Calculations on TaCu3 (P6_3/mmc) with r2SCAN meta-GGA yield a volume per atom of 13.2 A^3/atom.
Calculations on copper cadmium tin sulfide (C2) with rev-vdW-DF2 yield a heat of formation of -0.36 eV per atom.
With LMBJ, we obtain for SrTaH7 (P21/m) (at 6 GPa) (remark: doubtful) a directional harmonic mean hole mass ⟨1/m_h*⟩⁻¹ of 2.604 m_0.
With GW (G0W0 from PBE), we obtain for C8H26Al2N4 (P-1) a computed electronic band gap of 5.98 eV.
Calculations on W2Co3Ag3 (Amm2) with EAM (force field) yield a volume per atom of 14.8 A^3/atom.
Calculations on C14H12Cl6Si2 (P-1) (at a pressure of 1 GPa) with r2SCAN+D3(BJ) (remark: doubtful: the cell isn't fully relaxed) yield a volume per atom of 12.2 A^3/atom. When C14H12Cl6Si2 (P-1) at ambient pressure is measured, the volume is 13.78 Å³/atom (293 K, diffraction).
Calculations on Na2OsCl6 (R-3) (-1.5% (0001) biaxial strain, out-of-plane dimension fixed) with r2SCAN+rVV10 yield a total magnetic moment per atom of 0.22 μB per atom.
With r2SCAN meta-GGA, we obtain for Mo2WCo5Ni4 (Pmm2) (at a pressure of 6 GPa) a longest Ni–X distance (X = first-shell neighbor) of 2.564 angstrom and a volumetric strain of -2.071 %.